PBEsol predicts that Zr₄TiMg₅ [P4/mmm] has a volume of 20.7 Å³/atom. PBEsol gives DyPtSb [I4̄m2] (at 3 GPa) a volume of 22.7 Å³/atom. PBEsol predicts that MoNiAg₂Al₆ [Amm2] (-1% uniaxial strain along [100]) has a volume of 14.8 Å³/atom. PBEsol gives Mg₂Pb₃S₃Se₂ [Imm2] a volume of 23.7 Å³/atom. r2SCAN+D3(BJ) gives Au4Ga4Se7Te [P3m1] a volume of 25.7 Å³/atom. LDA predicts that NiAs-type PtSn [P6₃/mmc] has a volume of 19.8 Å³/atom. In the lab, it shows a volume of 19.81 Å³/atom (diffraction). LDA gives Ga2TeS [P4/mmm] a volume of 20.9 Å³/atom. PET-MAD-S 1.6 (machine-learned potential) gives YNaPb₂S₄ [P2/m] a volume of 24.5 Å³/atom. PET-OMat-S (machine-learned potential) gives Ca₃Al₂P₄ [C2/c] a volume of 22.5 Å³/atom. PBEsol predicts that open-framework Si (Si24) (-0.8% uniaxial strain along [001]) has a volume of 21.5 Å³/atom. Experiment gives unstrained Si (Fd-3m) a volume of 20.02 Å³/atom (298 K, diffraction). PBEsol predicts that ScSnN [P6̄m2] has a volume of 16.9 Å³/atom. r2SCAN+D3(BJ) predicts that HfTi₂Se₆ [P3̄1m] (P-31m order with 67% unlike pairs) has a volume of 22.9 Å³/atom. r2SCAN gives Sr₃WSe₆ [C2/m] a volume of 29.3 Å³/atom. PBEsol predicts that Hf₂InN [R3̄m] has a volume of 16.4 Å³/atom. rVV10 predicts that C₅₀H₆₀N₄S₂ [P1̄] (remark: doubtful: the cell isn't fully relaxed) has a volume of 9.0 Å³/atom. Experiment gives it a volume of 9.71 Å³/atom (293 K, diffraction). r2SCAN predicts that BiTe [Fm3̄m] has a volume of 33.7 Å³/atom. Experimentally, BiTe (Fm-3m) has a volume of 33.85 Å³/atom (diffraction). MACE-MPA-0+D3(BJ) (machine-learned potential) gives SrCa₃SiGe [Cm] a volume of 27.7 Å³/atom. PBEsol predicts that WRu₃CoSi₅ [P4mm] (+2.4% biaxial strain in the (001) plane) has a volume of 12.7 Å³/atom. PET-OMAD-S (machine-learned potential) gives YF₃ [Pmmn] a volume of 11.5 Å³/atom. In experiments on YF3 (Pnma), the volume is 11.95 Å³/atom (diffraction). HSE06+D3 predicts that C₇H₉N [C2/c] (at 3 GPa) has a volume of 7.5 Å³/atom. When C7H9N (C2/c) at ambient pressure is measured, the volume is 9.41 Å³/atom (150 K, diffraction). HSE12s+SOC gives Sc3Sb2Se [Immm] a volume of 23.6 Å³/atom. r2SCAN+rVV10 predicts that HfReSe₃Te [Pm] has a volume of 23.3 Å³/atom. HSE06 predicts that Zr₆AlCrO₂ [Amm2] (at 2 GPa) has a volume of 16.5 Å³/atom. r2SCAN gives Hf₂ZrNi₄Si₄ [Immm] (+1% uniaxial strain along [001]) a volume of 14.0 Å³/atom.